compound, symmetry, case, theory, remark, result, measured
monoclinic MnZr2Se4, "C2/m, no. 12", -, Boltzmann equation in r2SCAN, "without scattering by electrons or spins; metallic, and in good metals electrons carry most of the heat; the lattice part leaves out scattering by electrons, so may be too high", r2SCAN Boltzmann-transport lattice thermal conductivity anisotropy (highest/lowest direction) at 300 K 1.59; lowest principal lattice thermal conductivity at 300 K from the phonon Boltzmann equation with r2SCAN force constants 2.25 W m⁻¹ K⁻¹; average lattice thermal conductivity at 300 K (r2SCAN) 2.76 W m⁻¹ K⁻¹, -
(310) tetragonal Th5BS4 surface, "I4/m, no. 87", -, r²SCAN, -, surface energy 1.00 J m-2, -
monoclinic LaY3Sc4O12, "Pm, no. 6", -, DD-r2SCANH with spin-orbit coupling, -, "bandgap difference (lowest direct − fundamental, DD-r2SCANH) 0.00 eV", -
monoclinic FeV2O6, "C2/m, no. 12", -, r2SCAN+U, the magnetic order is undecided, magnetization M 0.00 μ_B/atom, -
(110) orthorhombic magnesium manganese silicate surface, "Imma, no. 74", -, r²SCAN, may be polar, surface energy 0.71 J m-2, -
InAl2N3, P63mc, -, "Meep, on r2SCAN with the gap of HSE06", -, ER of the wire-grid polarizer (WGP) at 193 nm 24.6 dB; optical transmission through the wire-grid polarizer (WGP) at 193 nm 27 %, -
orthorhombic Ta2Ni3Se8, "Pbam, no. 55", -, r²SCAN, -, magnetization M 0.00 μ_B/atom, -
tetragonal Ag2InGaS4, "I-4, no. 82", -, HSE06, -, volume 23.3 Å³ per atom, -
rhombohedral HgBiAs, "R3m, no. 160", -, rev-vdW-DF2, -, volume 30.5 Å³ per atom, -
rhombohedral AgHf4N3, "R-3m, no. 166", -, r²SCAN, -, formation energy from the elements -1.42 eV atom⁻¹, -
tetragonal Ti3Ru4Si, "P4/mmm, no. 123", -, r²SCAN, -, "minimum over directions of the r2SCAN phonon-limited resistivity ρ at 300 K 12.53 micro-ohm cm; ratio of the largest to the smallest principal resistivity calculated with r2SCAN 1.35; phonon-limited resistivity at 77 K from the Ziman formula (r2SCAN) 1.05 micro-ohm cm; temperature coefficient of resistivity (TCR) due to electron-phonon scattering at 300 K, calculated with r2SCAN 0.411 % per K; τ_Drude (300 K, r2SCAN) 68.9 fs; Drude plasma frequency calculated with r2SCAN 2.28 eV", -
cubic PtSnSe, "P213, no. 198", -, "HSE06 with spin-orbit coupling where it matters, over all directions", -, electron effective mass 1.38 mₑ, -
rhombohedral ScZr3N4, "R-3m, no. 166", -, r²SCAN, -, modulus of elasticity in shear 163 GPa; Young modulus 401 GPa, -
tetragonal BaNd2ZnO5, "I4/mcm, no. 140", -, r²SCAN, 4f moments left out, magnetization M 0.00 μ_B/atom, -
MnP-type RhSb, -, -, "r2SCAN, with independent particles", -, film extinction coefficient at 365 nm 2.10; thin-film refractive index (n) at λ = 365 nm 3.08, -
SrCaTl, Pnma, (013) surface, r²SCAN, -, surface energy 0.61 J m-2, -
orthorhombic FeAl3Si2, "Pbcn, no. 60", -, r²SCAN, -, "Drude plasma frequency calculated with r2SCAN 2.73 eV; electrical resistivity of a square nanowire 8 nm wide at 300 K (r2SCAN) 53.8 micro-ohm cm; phonon-limited resistivity at 77 K from the Ziman formula (r2SCAN) 7.20 micro-ohm cm; τ_Drude (300 K, r2SCAN) 8.8 fs; phonon-limited TCR at 300 K 0.403 % per K; ratio of the largest to the smallest principal resistivity calculated with r2SCAN 2.89", -
BaTi2O5, Cmcm, (001) surface, r²SCAN, perhaps lowered by a distortion, surface energy 0.44 J m-2, -
tetragonal CaPd4Te2, "P42/mnm, no. 136", -, r²SCAN, -, avg. imaginary dielectric constant from band-to-band transitions (800–2500 nm) 17.7; average C_abs/V of a small sphere in water (λ = 700–1350 nm) 6.0 μm² per μm³; average C_abs/V of a small sphere in water (λ = 400–700 nm) 18.6 μm² per μm³, -
orthorhombic La2SiP, "Cmcm, no. 63", -, r2SCAN+rVV10, -, formation energy from the elements -1.31 eV atom⁻¹, -
trigonal GaGeO3, "P-31m, no. 162", -, r2SCANh, -, εs 8.7, -
monoclinic La5Se7, "C2/m, no. 12", -, optB86b-vdW, -, formation energy from the elements -2.04 eV atom⁻¹, -
triclinic Ni9O10, "P-1, no. 2", -, "r2SCAN with the gap of HSE06, with independent particles", -, film extinction coefficient at 365 nm 0.64; thin-film refractive index (n) at λ = 365 nm 3.02, -
GeSb2Te4, R3m, -, r2SCAN+rVV10, -, density ρ 6.30 g/cm³; energy above the convex hull of competing phases 15 meV/atom; cohesive energy 2.91 eV atom⁻¹, "GeSb2Te4 (stable, layered, R-3m): density 6.467 g/cm³ (calculated from lattice parameters)"
orthorhombic Zr4AlN2, "Cmcm, no. 63", -, r²SCAN, -, magnetization M 0.00 μ_B/atom, -
kesterite Ag2ZnGeS4, I-4, -, HSEsol, -, calculated band gap 2.12 eV, "Ag2ZnGeS4 (tetragonal, I-42m): band gap 2.5 eV"
triclinic Li3Ti2V3O10, "P-1, no. 2", -, r2SCAN+U, -, largest local moment 1.49 μB; saturation magnetization 0.00 T; min(E_non-FM) − EFM -6 meV per magnetic atom, -
CsK(ClO4)2, R-3m, -, r²SCAN, -, volume 17.2 Å³ per atom, -
DyTaN2, Pnma, (010) surface, r²SCAN, -, work function φ 3.47 eV, -
orthorhombic Ti5GeSi2, "Cmcm, no. 63", -, r²SCAN, -, density ρ 4.91 g/cm³; energy above the convex hull of competing phases -2 meV/atom; cohesive energy 5.37 eV atom⁻¹; DOS at the Fermi level 0.50 per eV per atom, -
NaLa4S5, I4/m, -, r2SCAN+U, -, incompressibility 71 GPa, -
orthorhombic barium metaniobate, "C2221, no. 20", -, HSE06, -, calculated Eg^dir 4.50 eV, "band gap 3.77 eV (powder, diffuse reflectance)"